DFT results

Experimentally, TaN (P-62m) has a volume of 11.34 Å³/atom (diffraction). At the revTPSS level, TaN (#189) shows a volume of 11.3 A^3/atom.
At the r2SCAN level, SrCoAl₄ (#63) shows a volume of 18.6 A^3/atom.
According to r2SCAN+rVV10, Zr₂Si₃Te (#63) has a volume of 19.6 A^3/atom.
According to HSE06+D3, Sc₂GaAlO₆ (#14) has a volume of 9.4 A^3/atom.
At the r2SCAN+rVV10 level, Al₂Si₄O₁₀(O₂) (#2) shows a volume of 11.9 A^3/atom.
In the lab, Bi2O3 (P-421c) shows a volume of 16.88 Å³/atom (diffraction). According to r2SCAN, Bi₂O₃ (#167) has a volume of 16.2 A^3/atom.
According to HSE06, Ba₂PI (#166) has a volume of 40.7 A^3/atom.
At the r2SCAN level, Ta2Au2Al2C (P-3m1) shows a volume of 15.4 A^3/atom.
According to r2SCAN, Zr₅C₄N (#87) has a volume of 12.9 A^3/atom.
At the PBEsol level, LiTaO₂ (#160) shows a volume of 9.5 A^3/atom.
According to r2SCAN, Y2NiSi (Amm2) has a volume of 21.4 A^3/atom.
According to r2SCAN+rVV10, Li2PbTeO6 (C2) has a volume of 12.0 A^3/atom.
In experiments on Sb2Te3 (R-3m), the volume is 31.97 Å³/atom (302 K, diffraction). According to r2SCAN+D4, Sb₂Te₃ (#12) has a volume of 34.3 A^3/atom.
Measurements on As2Se3 (P21/c) find a volume of 25.62 Å³/atom (diffraction). At the r2SCAN+D4 level, α-As₂Se₃ shows a volume of 28.9 A^3/atom.
At the r2SCAN+rVV10 level, MnVW6Se16 (Amm2) shows a volume of 20.6 A^3/atom.
According to r2SCAN, CePmN2 (R-3m) has a volume of 16.4 A^3/atom.
At the r2SCAN level, ScInS₃ (#62) shows a volume of 25.7 A^3/atom.
When LaS (Fm-3m) is measured, the volume is 25.08 Å³/atom (diffraction). At the r2SCAN level, rock-salt LaS (Fm-3m) shows a volume of 25.5 A^3/atom.
According to r2SCAN+rVV10, Mg₂SnSe₄ (#91) has a volume of 24.8 A^3/atom.
According to r2SCAN, TaNi₄Bi (#129) has a volume of 15.4 A^3/atom.
According to PBEsol, CaGaAlSi (#164) has a volume of 21.2 A^3/atom.
In the lab, Nb4O5 (P42/nmc) shows a volume of 11.83 Å³/atom (diffraction). According to r2SCAN0, Nb₄O₅ (#87) has a volume of 10.8 A^3/atom.
According to r2SCAN, Be₃AsN (#221) has a volume of 9.4 A^3/atom.
At the r2SCAN level, Mn5As4 (P-43m) shows a volume of 21.9 A^3/atom.